InSrLiP2 (space group P2_1/c, No. 14) / PBE / total magnetic moment per atom 0.0 Bohr magnetons per atom
Rb<sub>2</sub>SmTiSe<sub>4</sub> (space group R-3m) / r²SCAN+rVV10 / volume 29 Å³/atom
GdCu<sub>2</sub>Si<sub>2</sub> (space group I4/mmm) / r²SCAN+rVV10 / formation energy per atom -0.6 eV per atom
Nb<sub>3</sub>Ni<sub>4</sub>Sb<sub>4</sub> (space group P-43m) / r2SCAN / volume 19 Å³/atom
Dy<sub>2</sub>MgSi<sub>2</sub> (space group P4/mbm) / PBE / formation energy per atom -0.7 eV per atom
LuTaO<sub>4</sub> (space group P4/nbm) / r²SCANh / calculated minimum direct band gap 3.04 eV / mass density 10.77 g/cc / E<sub>hull</sub> (compound itself excluded from the hull) 233 meV per atom [experiment: LuTaO4 (phase not stated): density 9.75 g/cm³]
MgIr (space group Pm-3m) / PBE / volume 15 Å³/atom
V<sub>2</sub>SiB<sub>2</sub> (space group P-6m2) / r2SCAN / total magnetic moment per atom 0.0 Bohr magnetons per atom
Y<sub>2</sub>CoZn (space group Fm-3m) / PBE / formation energy per atom -0.2 eV per atom
LiPd<sub>2</sub>F<sub>5</sub> (space group Cc) / r2SCAN / volume 13 Å³/atom
Ce<sub>2</sub>PdIn<sub>8</sub> (space group P4/mmm) / PBE / shear modulus G 33.5 GPa / Young's modulus 84 GPa
Ru<sub>2</sub>Be (space group Fddd) / LDA / volume 11 Å³/atom
NaTm(SO<sub>4</sub>)<sub>2</sub> (space group P2<sub>1</sub>/m) / r2SCAN / volume 12 Å³/atom
OsO<sub>2</sub>F (space group P2<sub>1</sub>2<sub>1</sub>2<sub>1</sub>) / a study of an altermagnet's splitting in HSE06 (with r²SCAN+rVV10's k-mesh correction) / average altermagnetic splitting ⟨ΔE⟩ from HSE06 0.016 eV
HgSO<sub>4</sub> (space group C2/c) / r²SCANh / calculated E<sub>g</sub> 3.5 eV [experiment: HgSO4 (Pmn21): band gap 4.13 eV (298 K, UV-Vis-NIR transmittance)]
RbNaHfF<sub>6</sub> (space group F-43m) / HSE06 / calculated E<sub>g</sub> 9.5 eV